* tetragonal BaSr₃Zn₂ (P4mm, #99): DFT-r2SCAN electronic DOS in a window of about ±0.2 eV centered on the Fermi energy 0.826 states/eV per atom, direction-averaged Drude plasma frequency 3.229 eV, basal-plane Drude plasma energy ħω_p 3.474 eV, unscreened plasma frequency along c 2.675 eV, direction-averaged ρλ 22.39 10⁻¹⁶ Ω m², in-plane ρ0 × λ (⊥ c) 19.36 10⁻¹⁶ Ω m²
* trigonal LaLiS₂ (P-3m1, #164): DFT-PBEsol heat of formation -1.8 eV/atom
* monoclinic HfN₂SeZr (C2/m, #12): SOGGA11 heat of formation -1.7 eV/atom
* AgAlO2 (Pna21), +1.2% shear strain between [001] and [010]: r2SCAN+D4 mean high-frequency relative permittivity 3.855, orientationally averaged refractive index in the long-wavelength limit 1.963
* In4As2PSb (I-4), +2% biaxial strain in the (001) plane: r2SCAN+D4 (remark: doubtful: so small a gap may close between the k-points) computed energy gap 0.0 eV
* cubic RhZn₇ (Fm-3m, #225): DFT (LDA) (remark: doubtful) electronic DOS in a window of about ±0.2 eV centered on the Fermi energy 0.317 states/eV per atom
* monoclinic Si₄SrY₃ (Cm, #8): DFT-r2SCAN atomic volume 23 Å³ per atom
* orthorhombic Al₃InSb₄ (Pmm2, #25), -1.6% [100] uniaxial strain: DFT-r2SCAN unit cell dimension a 4.361 angstrom, cell length b 8.874 angstrom, unit-cell edge length c 6.307 angstrom, density ρ 4.645 g/cc, avg. NN distance rNN 2.686 angstrom, distance from aluminum to the closest atom in its first coordination shell 2.666 angstrom
* cubic In₂Ni (Fm-3m, #225), +2% (001) biaxial strain: SevenNet-l3i5 (machine-learned potential) (remark: without LO-TO splitting) ω_max(Γ) 128 cm^-1
* hexagonal MgPPt (P-6m2, #187): DFT (LDA) computed energy gap 0.0 eV
* monoclinic Cd₆SeTe₅ (Cm, #8): MACE-MPA-0 (machine-learned potential) (remark: without LO-TO splitting) ω_max(Γ) 160 cm^-1
* orthorhombic MoPt (Pmma, #51), -2.4% (010) biaxial strain: AM05 electronic DOS in a window of about ±0.2 eV centered on the Fermi energy 0.766 states/eV per atom, Fermi velocity averaged over the Fermi surface 3.496 10⁵ m/s, E_strained − E_unstrained 35.05 meV per atom, mean biaxial stress (tension positive) -15.62 GPa
* InGaN2 (P3m1), at 1.5 GPa: DFT-HSE06 computed lowest direct band-gap energy E_dir 1.510 eV; vs expt.: In0.5Ga0.5N (alloy, wurtzite, P63mc): band gap 1.75 eV (film, 295 K, optical absorption)
* tetragonal In₃Ru (P4₂/mnm, #136), ε = +2.4% along [110], all other strain components zero: optB86b-vdW (remark: doubtful: the gap is so narrow that the bands may be crossed or inverted) computed energy gap 0.1 eV
* tetragonal AlMoV₄ (P4/mmm, #123), pressure: 2 GPa: MACE-MPA-0 (machine-learned potential) lowest zone-centre optic mode frequency (negative when imaginary) 90.74 cm^-1
* tetragonal CN₂Nb₄ (I-4m2, #119): DFT-PBEsol lowest zone-centre optic mode frequency (negative when imaginary) 149.9 cm^-1, phonon contribution to the basal-plane electrical resistivity at 300 K 35.82 μΩ-cm, phonon-induced electrical resistivity in the c direction at 300 K 41.09 μΩ-cm, electron-phonon coupling strength λ 0.714, electronic mean free path at T = 300 K 3.181 nm